Computed values

DFT-LDA gives trigonal W₃TaS₂Se₄Te₂ (No. 156) (remark: doubtful: it includes the strain energy of another functional's geometry) a formation energy per atom of -0.6 eV atom⁻¹. DFT (PBEsol) predicts that orthorhombic tridymite (SiO2) (C2221) (+1% uniaxial strain along [100]) has an a-axis lattice constant of 5.052 Å, a unit-cell edge length b of 8.874 Å, a unit-cell edge length c of 8.352 Å, a mass density of 2.132 g/cm3, a mean nearest-neighbor separation of 1.615 Å and a shortest bond length from Si to its first coordination sphere of 1.610 Å. Experimentally, SiO2 (C2221) has a = 5.034, b = 8.755, c = 8.212 Å (diffraction, on the paper's own axes). Experimentally, unstrained SiO2 (α-tridymite, C2221) has a density of 2.26 g/cm³. mTASK predicts that monoclinic ordered K₀.₄Na₀.₆Br (No. 12) (remark: doubtful) has a harmonic average of the effective mass of holes over crystal directions of 2.008 mₑ. r2SCAN meta-GGA gives SiCoGe (Pnma) a formation energy per atom of 0.0 eV atom⁻¹. PET-OMAD-S (machine-learned potential) predicts that triclinic TeSe₃O (No. 1) (+4.5% strain along the [010] axis, no transverse cell relaxation) has an energy relative to the unstrained structure of 4.132 meV/atom and a uniaxial stress (tension positive) of 1.012 GPa. DD-PBE0 gives rhombohedral NaLiSnTeO₆ (No. 146) a lowest photon energy hν with α ≥ 10 μm⁻¹ of 6.763 eV, a R at 589 nm of 6.651 %, a n(589 nm) of 1.695, an extinction coefficient at 589 nm of 0.000, a n(193 nm) of 2.019 and an extinction coefficient at 193 nm of 0.042. HSE06 hybrid DFT gives Sc2ZrNiCu2Al3 (Amm2) (+1.5% biaxial strain in the (100) plane) a mean atomic volume of 17 A^3/atom. PET-MAD-S 1.6 (machine-learned potential) predicts that trigonal In₅GaP₃Sb₃ (No. 156) has a formation energy per atom of -0.3 eV atom⁻¹. AM05 predicts that tetragonal Sr₄MgTe₅ (No. 139) (remark: doubtful: it includes the strain energy of another functional's geometry) has a formation energy per atom of -1.6 eV atom⁻¹. r2SCAN meta-GGA predicts that rhombohedral Zr₂NiGa₃ (No. 166) has a mass density of 7.733 g/cm3, a mean nearest-neighbor separation of 2.680 Å, an a-axis lattice constant of 5.221 Å, a unit-cell edge length c of 12.29 Å and an average distance from the Ni site to its 6 nearest neighbors of 2.543 Å. PBE0@PBE predicts that demicheleite-(I) (BiSI) (Pnma) has a calculated energy gap of 3.2 eV. In experiments on it, the band gap is 1.63 eV (band-edge photoluminescence peak at room temperature). SevenNet-l3i5 (machine-learned potential) predicts that monoclinic SrHOI (No. 12) (remark: without LO-TO splitting) has a highest-frequency Γ mode without LO–TO splitting of 3640 1/cm. HSE06 hybrid DFT gives TaAs (Fm-3m) a c44 of 22.40 GPa and an isotropic Poisson ratio (VRH) of 0.343. r2SCAN meta-GGA predicts that tetragonal MnAgIn₂Te₄ (No. 121) has a c44 of 14.78 GPa and a largest atomic spin magnetic moment of 4.376 μ_B. MACE-MPA-0 (machine-learned potential) gives orthorhombic ordered YP₀.₂₅Sb₀.₇₅ (No. 65) (remark: without LO-TO splitting) a highest-frequency Γ mode without LO–TO splitting of 209 1/cm. HSE06 hybrid DFT predicts that Zr2Ta3NbN2 (P4mm) (-0.8% biaxial strain in the (001) plane) has a density of electronic states g(E) within roughly 0.2 eV on either side of the Fermi level of 0.451 states/eV per atom.